| Crystal | Space group | lab value | Method | Average volume per atom [A^3/atom] |
|---|---|---|---|---|
| iridium monosilicide (IrSi) | P4/nmm, #129 | IrSi (Pnma): volume 13.99 Å³/atom (diffraction) | DFT-PBEsol | 13.7 |